DFT results

Formula, Space group, Case, Theory, Remark, V/N [Å³/atom], lab value
PbGe3S2Te2, R-3m, -, MACE-MPA-0 (machine-learned potential), -, 25.4, -
Pb2SnHg2Se5, I4mm, -, DFT-r2SCAN, -, 26.8, -
InZn₂Gd₂, P4/mbm, -, DFT-HSE06, -, 23.6, -
In₃CuSb₂S₂, P4̄m2, -, PET-OMAD-S (machine-learned potential), -, 27.0, -
Ti₃TeSe, Cmcm, -, rev-vdW-DF2, -, 20.5, -
In2Al3PAs4, Imm2, +3% biaxial strain in the (001) plane, WC, -, 25.4, -
Al₇Ru₂Pt₅, Cmmm, -, BEEF-vdW, -, 14.4, -
Al₄Ni₃Ru, P4/mmm, -, SevenNet-0 (machine-learned potential), -, 12.5, -
Ga₂CuAg₂, I4mm, -, DFT-HSE06, -, 16.2, -
PbGeSeO₆, P312, +1.5% uniaxial strain along [0001], DFT-HSE06, -, 12.9, -
D019 Ir₃Mo, -, -0.5% biaxial strain in the (0001) plane, DFT-PBEsol, -, 14.1, unstrained Ir3Mo (P63/mmc): volume 14.29 Å³/atom (diffraction)
SrPt4Bi6, C2/c, -, DFT-r2SCAN, -, 27.4, -
Co2Cu3Ni3, Pm, -, DFT-HSE06, doubtful: the cell isn't fully relaxed, 12.0, -
SnHfFeLiO₆, R3, -, DFT-r2SCAN, not the ground state, 11.2, -
ZnMoN2, P63mc, -, DFT-r2SCAN, -, 10.5, -
ScVFe2C, P4/mmm, -, OFR2, -, 11.7, -
HfNbCSn, P3̄m1, -, SOGGA, -, 16.1, -
NbSn₃N, Pm3̄m, -, PET-OMat-S (machine-learned potential), -, 19.6, -
CaInBr3, Pnma, -, DFT (LDA), -, 29.4, -
MoW₂NbS₈, P3m1, +1.2% uniaxial strain along [1-100], r²SCAN+rVV10, -, 18.6, -
CaNi2Sb2O4Se2, I4/mmm, -, r²SCAN+rVV10, -, 16.2, -
Mg4Zn3CdSe8, C2, -, PET-MAD-S 1.6 (machine-learned potential), -, 25.2, -
AuCoTaMg, P4mm, -, SCAN+rVV10, -, 15.2, -
Zn₃Cd₂MgTe₆, Cm, -1.5% biaxial strain in the (010) plane, PET-OMat-S (machine-learned potential), -, 32.0, -
Ti₁₀B₅CSi₄, Pm, +0.5% uniaxial strain along [100], DFT-r2SCAN, -, 13.3, -
LiNbFeSn, F-43m, -0.5% biaxial strain in the (001) plane, DFT-HSE06, -, 13.9, -
Fe2Ga2O5, P-3m1, no spin, rVV10, -, 10.8, -
Rh₃CaGe₂, P6/mmm, -, PET-MAD-S 1.6 (machine-learned potential), -, 17.1, -
C4H4AlI3N2, P-1, -, PET-MAD-S 1.6+D3(BJ) (machine-learned potential), -, 19.4, -
GaNi₂Mo, P4/mmm, -, DFT-PBEsol, -, 12.3, -
AlIn₂BAs₄, Amm2, -, DFT-r2SCAN, -, 23.0, -
W₂Mo₂S₇Te, P3m1, +0.8% uniaxial strain along [11-20], HSE06+D3, -, 18.7, -